Relaxed structures from a DFT study of B on Al's site in LaAlO3 (R-3c)

They can include metastable forms and reference structures, such as a clean host or a free molecule. Learned potentials proposed many of the starting structures, and made any amorphous part.

A periodic cell (Al15BLa16O48, charge +4), relaxed in DD-RSH-CAM with forces of up to 0.12 eV/Å left:
80
Lattice="-5.3688 3.0997 8.7405 -5.3688 -3.0997 -8.7405 0 -6.1993 8.7405" pbc="T T T"
La -5.419 -3.062 -5.418
O -5.364 -4.672 -3.264
O -6.746 -2.377 -3.25
O -4.068 -2.296 -3.349
Al -5.333 -3.112 -2.207
O -3.918 -3.848 -1.171
La -5.387 -6.104 -1.102
La -7.873 -1.642 -1.146
O -5.371 -1.533 -1.118
O -6.622 -3.888 -1.027
La -2.848 -1.524 -1.03
Al -8.048 -4.644 -0.001
O -9.807 -0.353 0.002
Al -5.393 0.003 0.013
O -1.361 -0.595 0.823
O -4.116 -5.399 1.01
O -6.844 -0.721 0.994
O -5.484 -7.833 1.122
O -6.797 -5.496 1.133
O -8.028 -3.127 1.139
La -5.347 -3.137 1.108
O -2.609 -3.071 1.064
O -4.113 -0.847 1.151
O -9.543 -0.875 1.307
Al -5.391 -6.179 2.186
Al -7.936 -1.585 2.235
Al -2.674 -1.538 2.18
O -3.98 -6.959 3.187
La -8.026 -4.633 3.207
O -5.319 -4.628 3.223
La -2.704 -4.628 3.24
O -6.536 -2.277 3.18
O -1.214 -2.207 3.174
O -2.615 0.054 3.175
O -3.873 -2.361 3.35
La -5.312 -0.024 3.259
O -6.667 -6.909 3.42
O -9.255 -2.326 3.368
O -7.906 0.004 3.376
Al -2.732 -7.69 4.342
Al -10.712 -3.072 4.349
Al -5.327 -3.122 4.34
Al -2.702 1.542 4.386
O -6.778 -3.859 5.31
O -4.043 0.646 5.343
La -5.339 -6.201 5.431
O -1.408 -3.877 5.361
La -2.634 -1.578 5.414
O -2.671 -6.228 5.522
O -4.115 -3.983 5.498
O -5.332 -1.654 5.459
La -8.083 -1.564 5.454
O -9.472 -3.961 5.56
O -6.697 0.748 5.591
O -8.207 -6.253 5.668
Al -7.928 -4.595 6.427
Al -2.719 -4.621 6.508
Al -5.245 -0.247 6.506
O -6.055 1.379 6.74
O -6.659 -5.378 7.574
O -2.682 -3.067 7.579
O -0.919 -5.337 7.682
O -8.167 -3.278 7.688
La -5.342 -3.156 7.66
O -6.588 -0.981 7.666
O -3.946 -0.613 7.669
O -3.895 -5.44 7.76
Al -8.039 -1.584 8.722
B -0.44 -5.845 8.943
O -4.114 -2.318 9.734
O -5.396 -4.672 9.863
La -7.992 -4.622 9.899
La -2.776 -4.579 9.885
O -6.811 -2.402 9.891
La -5.38 -0.077 9.871
Al -5.386 -3.092 10.915
O -5.342 -1.485 11.946
O -3.976 -3.799 11.996
O -6.669 -3.857 12.089
La -5.379 -2.986 14.061

A periodic cell (Al15BLa16O48, charge +2), relaxed in DD-RSH-CAM with forces of up to 0.11 eV/Å left:
80
Lattice="-5.3688 3.0997 8.7405 -5.3688 -3.0997 -8.7405 0 -6.1993 8.7405" pbc="T T T"
La -5.293 -3.109 -5.582
Al -8.021 -1.558 -4.36
O -5.198 -4.637 -3.29
O -6.73 -2.403 -3.299
O -4.041 -2.176 -3.231
Al -5.356 -3.081 -2.214
La -5.369 -6.086 -1.105
O -6.67 -3.959 -1.136
O -3.964 -3.77 -1.083
O -5.493 -1.553 -1.069
La -2.77 -1.523 -1.079
La -7.986 -1.607 -1.004
Al -8.041 -4.649 0.002
O -5.115 -7.842 0.748
O -6.738 -5.588 1.034
O -2.481 -2.996 1.028
O -1.272 -0.394 0.966
O -4.07 -5.27 1.133
O -7.794 -3.166 1.138
La -5.332 -3.083 1.104
O -4.014 -0.825 1.058
O -6.687 -0.675 1.16
O -9.337 -1.078 1.28
Al -5.371 -6.136 2.185
Al -2.701 -1.548 2.201
Al -7.97 -1.604 2.261
O -6.637 -7.131 3.172
O -3.992 -6.908 3.232
O -3.932 -2.481 3.222
O -1.205 -2.159 3.202
La -8.035 -4.67 3.251
O -5.54 -4.661 3.291
La -2.67 -4.638 3.28
O -6.573 -2.194 3.314
O -8.151 -0.024 3.349
La -5.355 -0.005 3.276
O -2.819 -0.02 3.279
O -9.216 -2.574 3.433
Al -10.713 -3.11 4.407
Al -5.326 -3.091 4.367
Al -8.034 1.542 4.381
La -5.345 -6.227 5.431
O -4.073 -4.011 5.394
O -5.118 -1.54 5.443
La -2.633 -1.52 5.44
O -6.703 0.663 5.422
O -7.89 -6.153 5.455
O -2.513 -6.181 5.47
O -6.718 -3.682 5.498
O -1.414 -3.705 5.479
La -8.038 -1.476 5.457
O -4.04 0.927 5.526
O -9.515 -4.119 5.665
Al -2.733 -4.594 6.542
Al -7.917 -4.55 6.455
Al -5.313 -0.05 6.492
O -4.088 -5.501 7.572
O -2.91 -3.044 7.615
O -6.631 -0.888 7.588
O -6.884 -5.393 7.721
O -8.222 -3.17 7.699
La -5.349 -3.039 7.661
O -3.973 -0.61 7.711
O -5.619 1.509 7.66
O -1.407 -5.171 7.801
O -4.925 2.731 7.855
Al -5.39 -6.191 8.743
Al -8.026 -1.528 8.742
B -0.503 -5.769 8.792
O -5.276 -4.606 9.793
O -6.764 -2.392 9.833
La -7.984 -4.653 9.893
La -2.807 -4.577 9.878
O -4.063 -2.2 9.879
La -5.308 0.059 9.865
Al -5.385 -3.062 10.919
O -6.671 -3.98 11.985
O -3.985 -3.781 12.035
O -5.511 -1.564 12.074
La -5.39 -3.136 14.094

A periodic cell (Al15BLa16O48, charge +1, net moment 1 μB), relaxed in DD-RSH-CAM with forces of up to 0.12 eV/Å left:
80
Lattice="-5.3688 3.0997 8.7405 -5.3688 -3.0997 -8.7405 0 -6.1993 8.7405" pbc="T T T"
La -5.322 -3.104 -5.576
Al -8.03 -1.566 -4.36
O -5.189 -4.64 -3.292
O -6.719 -2.429 -3.34
O -4.034 -2.17 -3.208
Al -5.367 -3.073 -2.203
La -5.378 -6.091 -1.123
O -6.673 -3.986 -1.15
O -3.974 -3.761 -1.064
O -5.543 -1.549 -1.077
La -2.704 -1.516 -1.072
La -8.097 -1.547 -0.974
Al -8.053 -4.649 0.002
Al -5.38 -0.004 -0.001
O -5.177 -7.714 0.92
O -1.154 -0.385 0.919
O -6.759 -5.575 1.027
O -2.445 -3.006 1.028
O -3.989 -0.863 1.035
O -7.794 -3.161 1.139
La -5.36 -3.096 1.085
O -4.068 -5.241 1.154
O -9.307 -1.063 1.23
O -6.678 -0.664 1.176
Al -5.385 -6.158 2.17
Al -2.723 -1.586 2.216
Al -7.979 -1.605 2.261
O -6.669 -7.106 3.207
O -3.949 -2.499 3.216
O -1.224 -2.15 3.212
O -2.814 -0.02 3.233
O -3.997 -6.88 3.277
La -8.058 -4.672 3.252
O -5.578 -4.66 3.28
La -2.667 -4.674 3.285
O -6.599 -2.177 3.344
O -8.207 -0.02 3.329
La -5.364 0.01 3.277
O -9.251 -2.562 3.377
Al -10.717 -3.12 4.39
Al -5.337 -3.111 4.367
Al -8.037 1.533 4.38
La -5.359 -6.242 5.442
O -4.073 -4.059 5.379
La -8.062 -1.503 5.447
O -6.715 0.595 5.367
O -7.918 -6.184 5.518
O -2.463 -6.201 5.496
O -6.726 -3.702 5.515
O -1.41 -3.701 5.489
O -5.101 -1.58 5.458
La -2.634 -1.515 5.464
O -4.029 0.868 5.487
O -9.493 -4.09 5.58
Al -7.948 -4.566 6.474
Al -2.726 -4.602 6.544
Al -5.331 -0.075 6.494
O -4.054 -5.526 7.578
O -2.928 -3.051 7.608
O -6.668 -0.976 7.558
O -5.644 1.412 7.558
O -6.829 -5.349 7.734
O -8.29 -3.203 7.709
La -5.359 -3.071 7.677
O -3.975 -0.623 7.719
O -1.375 -5.124 7.816
O -9.979 -6.056 7.866
Al -8.04 -1.547 8.746
B -0.372 -5.694 8.771
O -5.23 -4.631 9.813
O -6.775 -2.443 9.811
La -5.316 0.102 9.822
La -8.023 -4.681 9.878
La -2.769 -4.604 9.867
O -4.071 -2.198 9.888
Al -5.39 -3.074 10.932
O -6.686 -4.007 11.968
O -3.99 -3.772 12.06
O -5.546 -1.569 12.063
La -5.366 -3.156 14.201

A periodic cell (Al15BLa16O48), relaxed in DD-RSH-CAM with forces of up to 0.12 eV/Å left:
80
Lattice="-5.3688 3.0997 8.7405 -5.3688 -3.0997 -8.7405 0 -6.1993 8.7405" pbc="T T T"
La -5.366 -3.165 -5.61
Al -2.693 -1.563 -4.362
O -5.216 -4.599 -3.317
O -6.774 -2.404 -3.284
O -4.088 -2.112 -3.233
Al -5.371 -3.02 -2.213
La -5.363 -5.947 -1.184
O -6.673 -3.99 -1.136
O -3.981 -3.759 -1.104
O -5.577 -1.55 -1.061
La -8.161 -1.568 -1.01
La -2.546 -1.547 -1.023
B -5.252 -8.473 -0.335
Al -5.367 -0.02 0.005
O -5.175 -7.784 0.858
O -2.522 -3.104 1.044
O -6.772 -5.568 1.088
O -4.13 -5.247 1.129
O -7.856 -3.119 1.072
La -5.371 -3.067 1.086
O -4.155 -0.92 1.135
O -6.767 -0.613 1.139
O -9.38 -0.982 1.199
O -1.542 -0.644 1.214
Al -5.382 -6.137 2.203
Al -8.029 -1.584 2.221
Al -2.718 -1.58 2.212
O -6.623 -7.193 3.185
O -3.96 -6.893 3.203
La -8.083 -4.654 3.264
La -2.648 -4.656 3.254
O -3.949 -2.554 3.254
O -9.3 -2.543 3.313
O -1.266 -2.26 3.28
O -6.618 -2.222 3.267
La -5.373 -0.007 3.283
O -5.569 -4.707 3.356
O -2.898 -0.071 3.38
O -8.211 -0.049 3.354
Al -5.377 -3.117 4.379
Al -2.68 1.528 4.379
O -2.474 -6.146 5.436
O -5.188 -1.527 5.399
La -2.687 -1.505 5.447
O -7.918 -6.156 5.451
La -5.392 -6.235 5.485
O -9.509 -4.006 5.529
O -4.143 -4.01 5.501
O -6.806 -3.676 5.503
O -1.437 -3.683 5.519
La -8.062 -1.518 5.451
O -6.786 0.644 5.453
O -4.077 0.925 5.507
Al -8.041 -4.593 6.537
Al -2.725 -4.609 6.515
Al -5.374 -0.054 6.538
O -3.875 -5.62 7.646
O -6.666 -5.297 7.647
O -6.674 -1.03 7.583
O -3.947 -0.741 7.63
O -5.541 1.35 7.648
O -9.445 -5.586 7.707
O -1.06 -5.306 7.689
O -8.271 -3.156 7.718
O -2.82 -3.175 7.714
La -5.358 -3.084 7.678
Al -8.055 -1.573 8.749
Al -2.698 -1.581 8.761
La -2.677 -4.714 9.848
O -5.198 -4.627 9.784
La -5.364 0.136 9.779
La -8.007 -4.686 9.866
O -6.809 -2.476 9.862
O -4.109 -2.157 9.88
Al -5.363 -3.098 10.925
O -6.642 -4.063 11.99
O -3.943 -3.784 12.011
O -5.54 -1.628 12.108
Al -5.375 -0.027 13.118
La -5.362 -3.158 14.193

A periodic cell (Al15BLa16O48, charge +1, net moment 1 μB), relaxed in DD-RSH-CAM:
80
Lattice="-5.3688 3.0997 8.7405 -5.3688 -3.0997 -8.7405 0 -6.1993 8.7405" pbc="T T T"
La -5.321 -3.141 -5.512
O -5.22 -4.606 -3.31
O -6.772 -2.423 -3.322
O -4.086 -2.128 -3.242
Al -5.388 -3.023 -2.213
La -5.353 -5.944 -1.187
O -6.683 -3.97 -1.141
O -3.987 -3.754 -1.104
La -2.623 -1.582 -1.117
O -5.579 -1.539 -1.092
La -8.172 -1.554 -0.998
B -5.235 -8.445 -0.303
Al -5.368 -0.028 -0.001
O -5.14 -7.753 0.885
O -2.472 -3.051 1.012
O -6.759 -5.557 1.064
O -4.107 -5.219 1.138
O -7.879 -3.13 1.084
La -5.404 -3.078 1.084
O -4.158 -0.957 1.12
O -6.79 -0.634 1.112
O -9.429 -1.017 1.211
O -1.561 -0.506 1.374
Al -5.37 -6.133 2.197
Al -2.756 -1.66 2.215
Al -8.045 -1.584 2.22
O -6.622 -7.145 3.204
O -3.955 -6.887 3.22
O -2.811 -0.059 3.243
La -8.077 -4.653 3.285
O -5.572 -4.688 3.333
La -2.648 -4.678 3.275
O -9.29 -2.54 3.338
O -3.952 -2.548 3.266
O -1.272 -2.276 3.274
O -6.621 -2.216 3.266
O -8.197 -0.04 3.336
La -5.389 -0.013 3.269
Al -8.033 -7.749 4.365
Al -5.377 -3.123 4.373
Al -8.052 1.536 4.372
O -5.196 -1.558 5.418
La -8.049 -1.541 5.447
O -6.791 0.626 5.442
O -4.077 0.859 5.433
O -7.946 -6.182 5.48
La -5.412 -6.221 5.478
O -2.467 -6.166 5.465
O -9.508 -4.011 5.535
O -4.144 -4.032 5.487
O -6.812 -3.707 5.483
O -1.433 -3.707 5.521
La -2.688 -1.518 5.458
Al -8.049 -4.599 6.546
Al -2.733 -4.612 6.515
Al -5.387 -0.062 6.538
O -6.668 -5.295 7.647
O -6.677 -1.031 7.578
O -3.958 -0.715 7.642
O -5.574 1.367 7.637
O -9.439 -5.568 7.723
O -3.876 -5.604 7.657
O -8.257 -3.144 7.711
La -5.384 -3.093 7.655
O -2.831 -3.147 7.679
O -1.061 -5.301 7.759
Al -8.047 -1.561 8.75
Al -2.694 -1.564 8.742
O -5.22 -4.643 9.802
La -2.734 -4.576 9.825
La -5.322 0.056 9.795
La -7.996 -4.674 9.859
O -6.797 -2.458 9.864
O -4.092 -2.196 9.865
Al -5.372 -3.101 10.936
O -6.639 -4.05 12.003
O -3.94 -3.79 12.005
O -5.522 -1.626 12.098
Al -5.378 -0.036 13.118
La -5.352 -3.161 14.213

A periodic cell (Al15BLa16O48, charge +3, net moment 1 μB), relaxed in DD-RSH-CAM:
80
Lattice="-5.3688 3.0997 8.7405 -5.3688 -3.0997 -8.7405 0 -6.1993 8.7405" pbc="T T T"
La -5.364 -3.069 -5.475
O -5.206 -4.631 -3.317
O -6.736 -2.39 -3.287
O -4.049 -2.19 -3.256
Al -5.331 -3.096 -2.216
La -5.37 -6.096 -1.114
O -6.656 -3.955 -1.144
O -3.957 -3.788 -1.107
La -7.899 -1.653 -1.134
O -5.457 -1.551 -1.081
La -2.776 -1.506 -1.079
Al -8.034 -4.636 -0.002
O -5.111 -7.879 0.814
O -6.734 -5.583 1.037
O -2.517 -3.002 1.016
O -1.344 -0.387 0.966
O -4.069 -5.291 1.117
O -7.792 -3.137 1.12
La -5.318 -3.097 1.105
O -4.079 -0.834 1.099
O -6.809 -0.646 1.08
O -9.524 -1.18 1.469
Al -5.368 -6.141 2.187
Al -7.906 -1.595 2.248
Al -2.703 -1.535 2.197
O -6.647 -7.094 3.204
O -3.985 -6.893 3.24
La -8.031 -4.657 3.236
O -3.918 -2.474 3.242
O -1.229 -2.169 3.205
O -5.521 -4.651 3.282
La -2.678 -4.635 3.299
O -9.242 -2.496 3.324
O -6.549 -2.178 3.293
O -8.129 -0.008 3.317
La -5.345 0.017 3.288
O -2.803 -0.005 3.284
Al -8.04 -7.737 4.372
Al -10.724 -3.096 4.377
Al -5.318 -3.086 4.359
Al -8.033 1.543 4.377
La -5.33 -6.204 5.433
O -4.07 -4.003 5.422
La -2.641 -1.551 5.432
La -8.034 -1.465 5.444
O -5.126 -1.539 5.441
O -6.714 0.666 5.448
O -7.921 -6.161 5.489
O -2.526 -6.184 5.486
O -6.719 -3.674 5.466
O -1.399 -3.728 5.474
O -4.05 0.927 5.511
O -9.485 -4.074 5.585
Al -7.91 -4.54 6.438
Al -5.309 -0.056 6.498
Al -2.709 -4.604 6.551
O -4.033 -5.495 7.621
La -5.332 -3.073 7.632
O -2.867 -3.055 7.622
O -6.629 -0.917 7.594
O -5.632 1.542 7.63
O -6.803 -5.358 7.673
O -8.233 -3.195 7.698
O -3.966 -0.604 7.702
O -1.298 -5.207 7.756
O -4.844 2.64 8.059
Al -5.403 -6.183 8.743
Al -8.049 -1.543 8.72
B -0.496 -5.791 8.839
O -5.296 -4.613 9.819
O -6.764 -2.383 9.835
La -5.421 -0.092 9.83
La -7.96 -4.576 9.892
La -2.808 -4.568 9.864
O -4.062 -2.21 9.866
Al -5.374 -3.07 10.94
O -6.661 -3.952 12.012
O -3.979 -3.766 12.034
O -5.497 -1.544 12.046
La -5.395 -3.124 14.139
